With PBEsol, we obtain for V2O5 (I4/mmm) (at 12 GPa) a volume strain εV of -7.823 %.
With MACE-MPA-0 (machine-learned potential), we obtain for ZrHfSiGeO8 (#8) (remark: without LO-TO splitting) a highest Γ-point phonon frequency of 775 cm^-1.
Calculations on 21R-SiC (#160) (+1.6% biaxial strain in the (0001) plane) with GFN1-xTB (tight binding) yield a theoretical Eg of 2.13 eV. When unstrained SiC (21R, R3m) is measured, the band gap is 2.86 eV (exciton energy gap, at 4.2 or 6 K).
With GFN1-xTB (tight binding), we obtain for Ti4AlN3 (P63/mmc) (+2% biaxial strain in the (0001) plane) a V/N of 10.5 Å^3/atom. In the lab, unstrained Ti4AlN3 (P63/mmc) shows a volume of 11.33 Å³/atom (diffraction).